Computed values

| Formula | Symmetry | Case | Theory | Remark | Result | measured |
|---|---|---|---|---|---|---|
| alpha-Si3N4 | - | - | PBE+D4 | doubtful: it includes the strain energy of another functional's geometry | enthalpy of formation -1.21 eV atom⁻¹ | formation enthalpy = -828.7 kJ/mol (powder, 298.15 K, fluorine combustion calorimetry) |
| Sn2Cu3Ag3 | Pmm2 | - | PBE | doubtful: it includes the strain energy of another functional's geometry | enthalpy of formation 0.10 eV atom⁻¹ | - |
| Sn2Si3C4Ge | R3m | +1% biaxial strain in the (0001) plane, other dimensions held | LDA | - | density of states within about 0.2 eV of the Fermi energy 0.092 states/eV per atom; ΔE vs. the undeformed cell 3.116 meV/atom; mean biaxial stress (tension positive) 3.511 GPa | - |
| TiAuCs2F6 | Fm-3m | at 3 GPa | LDA | - | electronic DOS g(E_F) 0.566 states/eV per atom | - |